With DFT-PBEsol, we obtain for a (110) film of Pd8Te (~12 Å thick, outermost Pd replaced by Ni) a density of states within about 0.2 eV of the Fermi level of 1.224 states/eV per atom, a spin polarisation near the Fermi level of -30.01 % and a largest spin moment on one atom of 0.469 μB.

Calculations on orthorhombic Mg5LaY2 (space group Fmmm, #69) with DFT-r2SCAN yield a density of states within about 0.4 eV of the Fermi level of 0.710 states/eV per atom.

With DFT-PBEsol, we obtain for the point defect Ga_Si (site 3 of 4) in monoclinic SnSi2N4 (space group Pm, #6) (1 of 8 replaced) (remark: doubtful: the moment doesn't fit the electron count, so bands are partly filled on this k-mesh) a net spin moment of the cell of 0.642 μB and a largest spin moment on one atom of 0.079 μB.

Calculations on the (110) surface of YTaO4 (space group I41md) (12.2 Å film) with DFT-r2SCAN yield a mean distance to the nearest neighbour of 1.966 Å, a distance between the film's outermost nuclei of 11.82 Å and a shortest distance between two atoms of 1.832 Å.

With PET-OMat-S (machine-learned potential), we obtain for a neutral Al-on-As antisite (site 4 of 5) in Ga2Al2BAs5 (space group Cm) (30-atom cell, from the pure elements) a defect formation energy of 2.49 eV.

Calculations on the (100) surface of Pt4CuSn (space group C2/m) (4.4 Å film) with DFT-HSE06 yield a work function of 5.17 eV.

Calculations on a (1 0 0) slab of orthorhombic Cd2SSe (space group Pmmn, #59) (9.7 Å slab) with DFT (LDA) yield a work function of 5.23 eV.

Calculations on the point defect Sc_Nb in cubic NbIr3 (space group Pm-3m, #221) (1 of 8 replaced) with OFR2 yield a density of states within about 0.4 eV of the Fermi level of 0.489 states/eV per atom.

Calculations on a (0 1 0) slab of orthorhombic SrCaAg3 (space group Cmcm, #63) (13.9 Å slab) with r2SCAN+SOC yield a density of states within about 0.2 eV of the Fermi level of 0.539 states/eV per atom.

Calculations on monoclinic PtTaNbS4Se2 (space group Cm, #8) with r2SCAN+rVV10 yield a density of states within about 0.4 eV of the Fermi level of 0.148 states/eV per atom.

Calculations on the (010) surface of La3Al4Ge2 (space group C2/m) (4.3 Å film) with rev-vdW-DF2 yield a density of states within about 0.2 eV of the Fermi level of 0.593 states/eV per atom.

Calculations on the (110) surface of Li2ZnSi (space group F-43m) (6.3 Å film) with DFT (LDA) yield a work function of 3.21 eV.

With DFT-r2SCAN, we obtain for cubic Cs2LiFeCl6 (space group Fm-3m, #225) (remark: not the ground state; doubtful) a mean electron mass of 3.72 m_e.

With DFT-r2SCAN, we obtain for the point defect La_In^{0} (12-fold site) in tetragonal LaCoIn5 (space group P4/mmm, #123) (periodic cell with 28 atoms) a density of states within about 0.4 eV of the Fermi level of 0.555 states/eV per atom.

With DFT-r2SCAN, we obtain for the point defect Zn_Ga (site 1 of 2) in monoclinic Sr3GaSb3 (space group P21/c, #14) (1 of 8 replaced) a calculated widest gap near the Fermi level of 0.577 eV and a calculated gap between filled and empty levels of 0.000 eV.

With DFT-r2SCAN, we obtain for monoclinic Pb3S2Br2 (space group C2/m, #12) a mean electron mass of 0.34 m_e.

Calculations on the point defect V_N^{0} (next to 3 Mg and 3 Nb) in rhombohedral Mg4ZrNb3N8 (space group R-3m, #166) (periodic cell with 32 atoms) with DFT-r2SCAN yield a mean outward shift of the defect site's first shell of neighbours of 0.051 Å and a largest shift of a host atom of 0.076 Å.

Calculations on Ge (germanium) with DFT-PBEsol yield a lattice constant a of 5.687 Å. Experiment gives it a = 5.66 Å.

With DFT-r2SCAN, we obtain for the point defect Ag_Cd in orthorhombic MgCd2O3 (space group Cmc21, #36) (1 of 12 replaced) a calculated widest gap near the Fermi level of 0.627 eV and a calculated gap between filled and empty levels of 0.627 eV.

With DFT-r2SCAN, we obtain for a neutral Ir vacancy in Ir2Al3 (space group P-3m1) (45-atom cell) a density of states within about 0.4 eV of the Fermi level of 0.441 states/eV per atom.

With TM, we obtain for a (001) film of Ge3Te4 (film thickness ~12 Å) a work function of 4.73 eV.

With DFT-HSE06, we obtain for a (11-20) slab of trigonal RaCd2Sb2 (space group P-3m1, #164) (12.0 Å slab) a mean distance to the nearest neighbour of 3.004 Å, a distance between the film's outermost nuclei of 9.991 Å and a shortest distance between two atoms of 2.829 Å.

Calculations on a (010) film of ScZrZn2 (~14 Å thick ({110} of the parent cubic lattice)) with DFT-PBEsol yield a lattice constant a of 4.645 Å, a lattice constant b of 6.608 Å, a mean distance to the nearest neighbour of 2.815 Å and a height between the outermost atoms of 11.75 Å.

With MS0, we obtain for a (110) film of Nb2WMo (~9 Å thick, outermost Mo replaced by Ta) a density of states within about 0.2 eV of the Fermi level of 0.857 states/eV per atom.